Computed values

With HSE06, we obtain for As1 Cu1 Ga2 Se2 (Cmc2_1) a mean atomic volume of 23 Å³ per atom. Calculations on Cl4 I2 K2 Mn1 (I4/mmm) with r2SCAN yield a mean atomic volume of 31 Å³ per atom. Calculations on SrEuAu2Zn4Ge2 (Amm2) with PBEsol yield a mean atomic volume of 20 Å³ per atom. Calculations on ordered Cs2Cd0.5Hg0.5Te2 (I222) with HSE06 yield a mean atomic volume of 47 Å³ per atom. With PBEsol, we obtain for Co3 Ge4 Ni1 Zr4 (I-42m) a mean atomic volume of 15 Å³ per atom. With PET-OMAD-S+D3(BJ) (machine-learned potential), we obtain for Bi1 K1 S1 Se1 (R3m) a mean atomic volume of 27 Å³ per atom. Calculations on Bi2 Ga1 Hf3 Zr3 (P-62m) with MS1 yield a mean atomic volume of 22 Å³ per atom. With SG4, we obtain for ordered Mg2.5Cd0.5La4Ge (I4/mmm) a mean atomic volume of 29 Å³ per atom. With PBEsol, we obtain for Mo2Pd10CuAg3 (Amm2) (remark: doubtful: it relaxed to a cell whose proportions differ from the given one's by over 8%) a mean atomic volume of 15 Å³ per atom. Calculations on ordered Mg0.5Zn0.5InSn (Ibam) with PET-MAD-S 1.6 (machine-learned potential) yield a mean atomic volume of 24 Å³ per atom. With PBEsol, we obtain for LaCu2GaGe (P4/nmm) a mean atomic volume of 18 Å³ per atom. Calculations on Ag2 S2 Se2 Sn1 Sr1 (C2) with HSE06 yield a mean atomic volume of 26 Å³ per atom. With rVV10, we obtain for Cr2MoS2Se4 (P3m1) a mean atomic volume of 20 Å³ per atom. With PBEsol, we obtain for Bi3 Hg4 K1 (P4/mmm) a mean atomic volume of 31 Å³ per atom. Calculations on Li2 O3 Sn1 (Cmc2_1) with PBEsol yield a mean atomic volume of 12 Å³ per atom. With r2SCAN, we obtain for Ti6MoNi (I4/mmm) a mean atomic volume of 16 Å³ per atom. Calculations on orthorhombic ErMnO3 with PBEsol yield a mean atomic volume of 11 Å³ per atom. In the lab, ErMnO3 (P63cm) shows a volume of 12.32 Å³/atom (293 K, diffraction). With MACE-MPA-0 (machine-learned potential), we obtain for In2 O5 V1 (Cmcm) a mean atomic volume of 14 Å³ per atom. Experiment gives In2 O5 V1 (Pnma) a volume of 11.62 Å³/atom (diffraction). Calculations on O1 Sb1 Y1 Zn1 (P4/nmm) with MACE-MPA-0 (machine-learned potential) yield a mean atomic volume of 20 Å³ per atom. Calculations on Ag3 Al7 (C2/m) with r2SCAN yield a mean atomic volume of 16 Å³ per atom. Calculations on Ba8ZnGa2 (C2/m) with r²SCAN+D4 yield a mean atomic volume of 43 Å³ per atom. Calculations on Pd3 S1 (Cmcm) with r2SCAN yield a mean atomic volume of 16 Å³ per atom. With MACE-MPA-0 (machine-learned potential), we obtain for RuRh2Pt6 (C2/m) a mean atomic volume of 15 Å³ per atom. Calculations on Te4O6Cl3F (P1) with HSE06+D3 yield a mean atomic volume of 20 Å³ per atom.